DFT results

Calculations on Li2HPS4 (P1) (uniaxial [100] strain of -2%) with r²SCAN yield a strain energy of 0.651 meV/atom and a uniaxial normal stress (compression negative) of -0.474 GPa.
With HSE06+D3, we obtain for Cl (Cmce) a lowest q = 0 optical phonon frequency ν_opt (minus sign if imaginary) of 27.47 cm⁻¹.
Calculations on GaAl3AsSb3 (P3m1) (+2% biaxial strain in the (10-10) plane, other dimensions held) with GGA-PBEsol yield a strain energy of 8.764 meV/atom and a half-trace of the in-plane stress tensor (compression negative) of 2.474 GPa.
With MN15-L, we obtain for In3N2As (I4/mmm) an electronic DOS in a window of about ±0.2 eV centered on the Fermi energy of 0.220 states/eV per atom.
With DFT-LDA, we obtain for hafnium nickel silicide (HfNiSi3) (Cmmm) a formation enthalpy of -0.63 eV per atom.
With HSE, we obtain for SrNi2Ga2 (I4/mmm) (remark: doubtful: it relaxed to a cell whose proportions differ from the given one's by over 8%) a theoretical energy band gap of 0.00 eV.
With MACE-MPA-0 (machine-learned potential), we obtain for aluminum gold boride (AlAuB4) (P6/mmm) an average volume per atom of 9.3 Å³/atom.
With r2SCAN+D3(BJ), we obtain for XeC2O4F2 (C2/m) (-3% equibiaxial strain in (100)) (remark: doubtful) a hole effective mass mh* harmonically averaged over directions of 4.676 m₀.
Calculations on Ti3TaNb2GeSi2 (Cm) with PET-OMAD-S (machine-learned potential) yield a VRH shear modulus G of 77.43 GPa, an aggregate Young's modulus Y (VRH) of 200.6 GPa, a max. Γ phonon freq. (computed cell) of 410.9 cm⁻¹, a ΔE vs. Amm2 order of 0.162 meV/atom, a Poisson's ratio (Hill) of 0.295 and a speed of sound (longitudinal, polycrystalline) of 5.963 km s⁻¹.
Calculations on intermetallic Zr3Co3Zn2Hg (Amm2) (Amm2 chemical order, 50% hetero-pairs) with GGA-PBEsol yield an electronic DOS in a window of about ±0.4 eV centered on the Fermi energy of 0.878 states/eV per atom, a DOS spin polarization near EF of -3.83 %, a largest atomic spin magnetic moment of 0.361 μ_B and a configurational energy relative to the ordered Amm2 structure containing 33% unlike pairs of 4.562 meV/atom.
Experimentally, Nb3Al (Pm-3n) has a formation enthalpy of -77 kJ/mol (powder, 298 K, Knudsen effusion vapour pressure). Calculations on Nb3Al (P4/mmm) with r²SCAN yield a formation enthalpy of -0.20 eV per atom.
Calculations on intermetallic Au2Sn3Pb (Pn-3m) with SCAN+rVV10 (remark: doubtful: it includes the strain energy of another functional's geometry) yield a formation enthalpy of -0.08 eV per atom.
Calculations on C10H14O4Ni (P-1) with r2SCAN+rVV10+SOC (remark: doubtful) yield an average electron effective mass of 7.28 m₀.
With r²SCAN, we obtain for Ti4RuRh (P4/mmm) a formation enthalpy of -0.62 eV per atom.
With r²SCAN, we obtain for strontium copper nickel phosphide (Sr2CuNi3P4) (P-4m2) a lattice parameter along the a axis of 4.084 Å, a unit cell dimension c of 9.430 Å, a density of 5.688 g/cm³ and a nearest-neighbor distance averaged over all atoms of 2.494 Å.
Calculations on intermetallic Ti2Mo5 (I4/mmm) with SevenNet-l3i5 (machine-learned potential) yield a compression modulus of 202 GPa.
With rev-vdW-DF2, we obtain for pyrite-type ruthenium(IV) sulfide (Pa-3) a compression modulus of 180 GPa.
With CHGNet 0.3.0 (machine-learned potential), we obtain for ErAgTe2 (P-421m) (at 1 GPa) (remark: doubtful: it relaxed to a cell whose proportions differ from the given one's by over 8%) an average volume per atom of 29.3 Å³/atom.
Calculations on intermetallic PdNi2SnIn6 (Pm) with GGA-PBEsol yield an electronic DOS in a window of about ±0.2 eV centered on the Fermi energy of 0.387 states/eV per atom.
With HSE, we obtain for intermetallic Pd2Al (C2/m) an average volume per atom of 14.5 Å³/atom.
With GGA-PBEsol, we obtain for ZnSnO3 (zinc tin trioxide) (R32) a ΘD (elastic) of 428.6 K.
Calculations on Ag5FI4 (I4/mmm) with B3LYP yield a theoretical smallest direct gap of 2.272 eV.
Calculations on intermetallic Ta3VCo2 (Fmm2) with r²SCAN yield an electronic DOS in a window of about ±0.2 eV centered on the Fermi energy of 0.892 states/eV per atom.
Calculations on In5AlN4P2 (P3m1) (uniaxial [11-20] strain of -2%) with r²SCAN yield an average volume per atom of 17.6 Å³/atom.
With r²SCAN, we obtain for barium calcium tin oxide (BaCaSn2O6) (P4/mmm) an average volume per atom of 13.6 Å³/atom.
With HSE, we obtain for KTlI2 (R-3m) (at 2 GPa) a theoretical smallest direct gap of 3.677 eV and a hole effective mass mh* harmonically averaged over directions of 0.784 m₀.
With MS0, we obtain for Rb2GeBr4 (I4/mmm) an average volume per atom of 37.2 Å³/atom.
Calculations on Cd8SSe2Te5 (Pmm2) with r²SCAN yield an average volume per atom of 32.3 Å³/atom.
Calculations on Ir4Cd3Si (I4/mmm) with r²SCAN yield a density of 15.13 g/cm³, a nearest-neighbor distance averaged over all atoms of 2.677 Å, a lattice parameter along the a axis of 4.373 Å, a unit cell dimension c of 13.02 Å and a Cd-site bond distance averaged over the first neighbor shell of 2.889 Å.
Calculations on Al3In3Sb4As2 (P3m1) with GGA-PBEsol yield an elastic constant C44 of 22.38 GPa, a Poisson's ratio (Hill) of 0.291, a theoretical Vickers hardness (Hv, empirical model) of 3.754 GPa, a speed of sound (longitudinal, polycrystalline) of 4.125 km s⁻¹, an aggregate shear-wave velocity VS of 2.239 km s⁻¹ and a ΘD (elastic) of 240.3 K.
Calculations on intermetallic Sc5Pt4Li (P4/mmm) (-2.4% (001) biaxial strain, out-of-plane dimension fixed) with PET-OMAD-S (machine-learned potential) yield a strain energy of 15.00 meV/atom and a half-trace of the in-plane stress tensor (compression negative) of -5.911 GPa.
Calculations on MnRh2Ni6 (C2/m) with GGA-PBEsol yield a magnetic moment per atom of 0.64 μB/atom.